{"formula": "KAgZn₂F₆", "sg": "P4/mmm, tetragonal", "xc": "GGA-PBEsol", "atomic volume [Å^3/atom]": 13.0}
{"formula": "CrAu₃", "sg": "Pm3̄m, cubic", "case": "biaxially strained by -1% in the (001) plane", "xc": "HSE", "calculated E_gap [eV]": 0.00}
{"formula": "UAu₂Ge₂", "sg": "I4/mmm, tetragonal", "xc": "r²SCAN", "remark": "not the ground state; doubtful: the cells may be in different spin or electronic states, so their differences needn't come from the stated change", "net spin moment [μB/atom]": 0.56}
{"formula": "La₂Ir₄GaGe₃", "sg": "P4̄m2, tetragonal", "xc": "GGA-PBEsol", "atomic volume [Å^3/atom]": 18.4}
{"formula": "AgSnBi", "sg": "I4mm, tetragonal", "xc": "r2SCAN+SOC", "remark": "doubtful", "average electron speed at the Fermi level [10⁵ m/s]": 8.245}
{"formula": "PdTe₂Br₆", "sg": "P1̄, triclinic", "case": "P = 2 GPa", "xc": "rVV10", "CBM effective mass [m_e]": 0.46}
{"formula": "Sr₈Ir₄CoCu₃", "sg": "R3m, rhombohedral", "xc": "SevenNet-0 (machine-learned potential)", "atomic volume [Å^3/atom]": 33.5}
{"formula": "TlVF₈", "sg": "Amm2, orthorhombic", "case": "at the lattice parameters of TlNbF₈", "xc": "HSE", "avg. NN distance r_NN [Å]": 1.906, "average distance from the V site to its 6 nearest neighbors [Å]": 1.795}
{"formula": "USn3", "sg": "P4/mmm", "xc": "r²SCAN", "atomic volume [Å^3/atom]": 25.4, "observed": "USn3 (Pm-3m): volume = 24.38 Å³/atom (diffraction)"}
{"formula": "CdAlSbSe", "sg": "R3m", "xc": "r²SCAN", "elastic constant C13 [GPa]": 31.95, "elastic constant C33 [GPa]": 100.8, "elastic constant C44 [GPa]": 20.37, "Poisson's ratio (Hill)": 0.304, "v_L (polycrystal) [km s⁻¹]": 4.178, "polycrystalline transverse sound velocity [km s⁻¹]": 2.217}
{"formula": "FeB-type HfSi", "sg": "Pnma, orthorhombic", "xc": "r²SCAN", "Debye temperature from elastic constants [K]": 409.3}
{"formula": "Mg2GaBiO6", "sg": "R3", "xc": "HSE", "CBM effective mass [m_e]": 0.36}
{"formula": "RuCo2Pt5Ni2", "sg": "P2/m", "xc": "r²SCAN", "remark": "doubtful", "compression modulus [GPa]": 239}
{"formula": "Cr3Pd", "sg": "Pm-3n", "case": "on the lattice of V3Pd", "xc": "r2SCAN+rVV10", "net spin moment [μB/atom]": 0.99}
{"formula": "CaVCrB₆", "sg": "Imm2, orthorhombic", "xc": "r²SCAN", "longest V bond length in the first coordination shell [Å]": 2.228}
{"formula": "MnFePdNi₅", "sg": "Amm2, orthorhombic", "xc": "GGA-PBEsol", "v_L (polycrystal) [km s⁻¹]": 6.113, "polycrystalline transverse sound velocity [km s⁻¹]": 3.321, "Debye temperature from elastic constants [K]": 491.0}